DFT results

orthorhombic CdPbTe2 in Pmn21
functional: PET-MAD-S 1.6 (machine-learned potential)
remark: without LO-TO splitting
highest Γ-point phonon frequency: 125 cm-1

hexagonal magnesium monosulfide in P63mc, (11-20) in-plane biaxial strain of -2.25%
functional: PBEsol
remark: without LO-TO splitting
highest Γ-point phonon frequency: 397 cm-1
observed: unstrained MgS (Fm-3m): highest zone-centre phonon = 240 cm⁻¹ (infrared spectroscopy)

hcp yttrium, -0.75% [11-20] uniaxial strain
functional: PET-OMat-S (machine-learned potential)
remark: without LO-TO splitting
highest Γ-point phonon frequency: 139 cm-1

hexagonal LuHf in P-6m2
functional: PBE
remark: without LO-TO splitting
highest Γ-point phonon frequency: 112 cm-1

rhombohedral LuInO3 in R32
functional: PBE
remark: without LO-TO splitting
highest Γ-point phonon frequency: 574 cm-1

trigonal MoCr2N3 in P-3m1
functional: SevenNet-0 (machine-learned potential)
remark: without LO-TO splitting
highest Γ-point phonon frequency: 657 cm-1

tetragonal PbZrSr2O6 in P4/mmm
functional: MACE-MPA-0 (machine-learned potential)
remark: without LO-TO splitting
highest Γ-point phonon frequency: 701 cm-1

B2 CoAl in Pm-3m, +1% biaxial strain in the (110) plane
functional: PBE
remark: without LO-TO splitting
highest Γ-point phonon frequency: 328 cm-1

ZrP in Fm-3m
functional: optB88-vdW
remark: without LO-TO splitting
highest Γ-point phonon frequency: 310 cm-1

cubic ordered Sn0.125Si0.875 in P-43m
functional: PBE
remark: without LO-TO splitting
highest Γ-point phonon frequency: 470 cm-1

Cs2NaCuO2 in C2/m
functional: MACE-MPA-0 (machine-learned potential)
remark: without LO-TO splitting
highest Γ-point phonon frequency: 608 cm-1

GeSi3 in R3m, +2.4% biaxial strain in the (0001) plane
functional: GFN1-xTB (tight binding)
remark: without LO-TO splitting
highest Γ-point phonon frequency: 401 cm-1
observed: Si0.75Ge0.25 (diamond-type random alloy, Fd-3m): highest zone-centre phonon = 502 cm⁻¹ (film, 300 K, Raman scattering)

orthorhombic In8CuAg3 in C222
functional: PET-MAD-S 1.6 (machine-learned potential)
remark: without LO-TO splitting
highest Γ-point phonon frequency: 182 cm-1

Ga4PAs3 in Amm2
functional: PBEsol
remark: without LO-TO splitting
highest Γ-point phonon frequency: 339 cm-1

orthorhombic ordered W0.5Mo0.5 in Cmme, (001) in-plane biaxial strain of -1.6%
functional: SevenNet-0 (machine-learned potential)
remark: without LO-TO splitting
highest Γ-point phonon frequency: 183 cm-1

rhombohedral Co2Cu3AgSb2 in R3m
functional: MACE-MPA-0 (machine-learned potential)
remark: without LO-TO splitting
highest Γ-point phonon frequency: 245 cm-1